Within HSE06, MgCdSSe (space group P3m1) is found to have a calculated Eg (direct) of 2.314 eV.

tetragonal PbTiO₃ (ε_biax = +2% in the (001) plane) was studied in PBE, where its strain-induced change in total energy equals 5.189 meV/atom and its mean in-plane stress σ∥ (positive = tensile) equals 2.731 GPa.

Within PW91, InMnO₃ (space group P6₃/mmc) is found to have a DOS near EF (about ±0.2 eV) of 0.134 states/eV per atom, a spin polarisation of the electronic states near the Fermi level of 84.87 % and a maximum local spin moment of 3.688 μ_B. In the lab, InMnO3 (P63cm) shows an ordered moment of 3.25 μB (for Mn, at 1.5 K, by neutron diffraction, on a powder).

A sheet of Mo2SeS3 (-0.8% biaxial strain in its plane) was studied in PET-OMat-S+D3(BJ) (machine-learned potential), where its strain-induced change in total energy equals 1.569 meV/atom and its average in-plane stress (tensile positive) equals -1.069 N/m.

Within PET-MAD-S 1.6 (machine-learned potential), Li₂HgSn (space group F-43m) is found to have a cell volume per atom of 19.5 Å^3/atom.

YSc₄N₅ (space group I4/m) (ε_biax = -1% in the (110) plane) was studied in r2SCAN, where its cell volume per atom equals 11.9 Å^3/atom.

CuInC₂O₆ (space group R-3) was studied in SevenNet-l3i5 (machine-learned potential) (remark: without LO-TO splitting), where its highest optical phonon frequency at Γ equals 1307 cm⁻¹.

TaReSe₄ (space group P-6m2) was studied in PBE+D3(BJ), where its cell volume per atom equals 20.3 Å^3/atom.

Within PBE, NaNbO3 (space group R3c) is found to have a cell volume per atom of 12.3 Å^3/atom. In the lab, it shows a volume of 11.93 Å³/atom (84 K, diffraction).

ZrMoCSi (space group R3m) was studied in PET-OMat-S (machine-learned potential) (remark: without LO-TO splitting), where its highest optical phonon frequency at Γ equals 603 cm⁻¹.

TiO2-II (space group Pbcn) (-3% biaxial strain in the (010) plane) was studied in mBJ, where its harmonic average of the effective mass of holes over crystal directions equals 1.528 mₑ. In experiments on unstrained TiO2 (anatase, I41/amd), the hole mass is 0.8 m_e (298 K).

Within PBE, ordered Hf₀.₅Zr₀.₅Se₂ (space group I-4m2) (remark: doubtful) is found to have a C44 of 22.08 GPa, a νH of 0.211, a longitudinal sound velocity vl (polycrystalline) of 3.684 km s⁻¹, a vt (polycrystal) of 2.231 km s⁻¹ and a Debye temperature from elastic wave velocities of 245.6 K.

Cu₂BiSbS₄ (space group P2₁/m) was studied in SevenNet-0+D3(BJ) (machine-learned potential), where its heat of formation equals -0.35 eV atom⁻¹.

Within HSE06, ScCu2InO4 (space group P-3m1) (-2% uniaxial strain along [1-100]) is found to have a calculated band gap of 1.94 eV.

Within r²SCAN+rVV10, AlBN₂ (space group R3m) is found to have a cell volume per atom of 8.2 Å^3/atom.

Within PBEsol, NiFe (space group Pm-3m) is found to have a cell volume per atom of 11.1 Å^3/atom. When NiFe (P4/mmm) is measured, the volume is 11.49 Å³/atom (diffraction).

Within PBEsol, Mn₂P (space group P-62m) (ferromagnetic order) is found to have a cell volume per atom of 11.1 Å^3/atom. Measurements on Mn2P (P-62m) find a volume of 12.26 Å³/atom (diffraction).

Within LDA, Pt2Ni2SiGe3 (space group Pm) is found to have a DOS near EF (about ±0.2 eV) of 0.291 states/eV per atom.

Within PBE, GeSiCSn (space group P3m1) is found to have a DOS near EF (about ±0.2 eV) of 0.062 states/eV per atom.

Within PBE0, cubic ScN is found to have a calculated band gap of 1.57 eV. In the lab, ScN (Fm-3m) shows a band gap of 1.2 eV (rock salt, ARPES).

Within MACE-MPA-0 (machine-learned potential), V₂STe₂ (space group P3m1) (ε_biax = -2.4% in the (0001) plane) is found to have a strain-induced change in total energy of 9.630 meV/atom and a mean in-plane stress σ∥ (positive = tensile) of -2.726 GPa.

Within rigid-ion Morse (force field), SrFe2TiO6 (space group R3) is found to have a cell volume per atom of 11.4 Å^3/atom.

Within r2SCAN, Sr₂HfTiO₆ (space group P4/m) is found to have an effective mass of electrons of 0.72 mₑ.

Fe₃IrPt₃Ni (space group P2/m) was studied in PBEsol, where its magnetic moment per atom equals 1.31 Bohr magnetons per atom.